DFT results

When sulfur replacing selenium in a sheet of Si₂Se (sublattice concentration 1/16) is calculated with r2SCAN, the valence band maximum below the vacuum level is 4.9 eV.

When the (001) surface of ZrGe (space group Pnma) (13.4 Å film) is calculated with HSEsol, the calculated band gap is 0.0 eV. Experimentally, bulk ZrGe (Pnma) has a band gap of 0 eV (metallic, no gap).

We ran PBEsol on a neutral P vacancy in BaPd2PAs (space group I4/mmm) (30-atom cell, from the pure elements) and found that its energy of formation is 1.1 eV.

We ran LDA on ordered MgIn₀.₇₅Ga₀.₂₅ (110) (space group P4/mmm, No. 123) (d_slab = 4.5 Å) and found that its work function is 4.1 eV.

When hafnium replacing titanium in TiBiAl₂O₆ (space group R3, No. 146) (sublattice concentration 1/4) is calculated with r2SCAN, the spin polarization ratio near the Fermi energy is 97.22 %, the net magnetic moment of the simulation cell (spin only) is 4 μ_B and the highest spin magnetic moment among all atomic sites is 1.001 μ_B.

When CsMnBr₃ (space group P6₃/mmc, No. 194) is calculated with SOGGA (remark: not the ground state), the atomic volume is 31 Å3/atom. In experiments on it, the volume is 32.76 Å³/atom (diffraction).

When ordered LiSr₀.₅Ca₀.₅MgSiN₃ (space group C2, No. 5) is calculated with DD-r2SCANH, the calculated band gap is 5.0 eV.

We ran r2SCAN+rVV10 on a neutral potassium vacancy (site 2 of 2) in K₃Ta₂PbO₉ (space group P3̄m1, No. 164) (supercell size: 30 atoms, reference: pure elements) and found that its energy of formation is 5.5 eV.

We ran HSE06 on a neutral titanium vacancy (6-fold site) in Ti₃ZnC₂ MAX phase (supercell of 48 atoms) and found that its density of electronic states g(E) within roughly 0.4 eV on either side of the Fermi level is 0.383 states/eV per atom.

We ran r2SCAN-L on a neutral Al vacancy (site 2 of 2) in Ti2TaRu6Al3 (space group P-3m1) (36-atom cell, from the pure elements) (remark: doubtful: it includes the strain energy of another functional's geometry) and found that its energy of formation is 4.7 eV.

When Mo substituting for Ga (site 1 of 2) in β-Ga2Se3 (space group Cc) (1 in 12) is calculated with HSE06, the cell length a is 6.770 Å, the lattice parameter b is 11.89 Å, the unit-cell edge length c is 6.746 Å, the mean distance between the dopant and its 4 nearest neighbours is 2.437 Å and the ΔV_atom/V_atom is 0.850 %.

We ran MACE-MPA-0 (machine-learned potential) on a neutral strontium vacancy in Sr₂TiAlO₆ (space group Fm3̄m, No. 225) (supercell size: 40 atoms, reference: pure elements) and found that its energy of formation is 8.1 eV.

When NbPdZn₂ (110) (space group P4/mmm, No. 123) (d_slab = 8.1 Å) is calculated with r2SCAN (remark: doubtful), the density of electronic states g(E) within roughly 0.2 eV on either side of the Fermi level is 0.621 states/eV per atom.

We ran PBEsol on ordered In₀.₂Ga₀.₆Al₀.₂P (space group Cm, No. 8) and found that its lowest zone-centre optic mode frequency (negative when imaginary) is 67.24 cm^-1.

When ordered Ba₀.₂₅Sr₀.₇₅RhCoSn₂ (space group I4mm, No. 107) is calculated with PET-OMat-S (machine-learned potential), the shear modulus (VRH average) is 28.68 GPa, the Young's modulus E in the Hill approximation is 76.66 GPa, the highest Γ-point phonon frequency of the simulation cell is 221.7 cm^-1, the energy of mixing ΔE_mix (reference states: BaRhCoSn₂ and SrRhCoSn₂, both in space group P4/nmm) is 1.761 meV atom⁻¹, the ν_H is 0.336 and the v_L (polycrystal) is 3.924 km s⁻¹.

We ran PET-OMat-S (machine-learned potential) on TiWCr₂N₂ (110) (space group P4mm, No. 99) (d_slab = 4.1 Å) and found that its surface energy σ is 1.6 J/m².